First-principles data

compound & symmetry & case & method & average volume per atom [Å^3/atom] & experiment \\
\hline
Sn & Pm-3m, No. 221 & - & GGA-PBE & 29.5 & Sn (I41/amd): volume = 27.05 Å³/atom (diffraction) \\
Nb1 Si2 W1 & Pmmm, No. 47 & at 3 GPa & SCAN & 14.7 & - \\
Al1 B2 N3 & Cm, No. 8 & +2% uniaxial strain along [001] & GGA-PBE & 8.9 & - \\
Cd1 La2 S4 & I-42d, No. 122 & - & PET-MAD-S 1.6 (machine-learned potential) & 23.9 & - \\
cubic perovskite SrNbO3 & Pm-3m, No. 221 & +1.6% uniaxial strain along [111] & PET-OMAD-S (machine-learned potential) & 13.0 & unstrained SrNbO3 (Pnma): volume = 13.07 Å³/atom (diffraction) \\
Cd1 Cs2 O3 Zn1 & Pc, No. 7 & +3% biaxial strain in the (100) plane & GGA-PBEsol & 19.0 & - \\
In1 O3 Sc1 & R32, No. 155 & -0.8% uniaxial strain along [11-20] & PET-OMAD-S (machine-learned potential) & 12.2 & - \\
Al3 B1 N6 Y2 & P3m1, No. 156 & - & GGA-PBE & 12.3 & - \\
Cd3 Se4 Zn1 & P2_1, No. 4 & +1.5% uniaxial strain along [001] & r²SCAN & 27.3 & - \\
Ni1 Ru2 Si6 & I4/mmm, No. 139 & - & r²SCAN & 14.2 & - \\
As2 Ga1 In1 & P3m1, No. 156 & - & LDA & 24.8 & - \\
Pb2 S1 Se1 & R-3m, No. 166 & - & GGA-PBE & 28.5 & - \\
zinc-blende MgSe & F-43m & - & LDA & 25.3 & - \\
Ge1 Si3 & Imm2, No. 44 & +1.5% biaxial strain in the (010) plane & GGA-PBEsol & 21.3 & - \\
Ge1 Si6 Sn1 & Amm2, No. 38 & +0.8% uniaxial strain along [010] & PET-MAD-S 1.6 (machine-learned potential) & 22.2 & - \\
Ge1 Pd1 Pt1 Si1 & Pm, No. 6 & - & GGA-PBE & 16.1 & - \\
Cd1 Mg1 Te2 & P3m1, No. 156 & -0.75% biaxial strain in the (0001) plane & PET-MAD-S 1.6 (machine-learned potential) & 34.2 & - \\
PtNiSi2 & Pmn21 & +0.5% uniaxial strain along [010] & GGA-PBEsol & 13.5 & - \\
Ge1 In2 O7 Si1 & Cm, No. 8 & -3% biaxial strain in the (001) plane & GGA-PBEsol & 12.1 & - \\
Al5 Co2 & P6_3/mmc, No. 194 & +2.4% biaxial strain in the (0001) plane & GGA-PBEsol & 14.0 & unstrained Al5 Co2 (P63/mmc): volume = 13.67 Å³/atom (diffraction) \\
S1 Se1 Sn1 & R3m, No. 160 & -0.8% uniaxial strain along [1-100] & GGA-PBEsol & 24.7 & - \\
Cd2 Ge2 La1 & P-3m1, No. 164 & - & GGA-PBE & 25.6 & - \\
Hf1 O4 Sn1 & P-4m2, No. 115 & - & SCAN & 11.2 & - \\
Al1 Cu1 In1 O4 & R3m, No. 160 & - & SevenNet-l3i5 (machine-learned potential) & 11.5 & - \\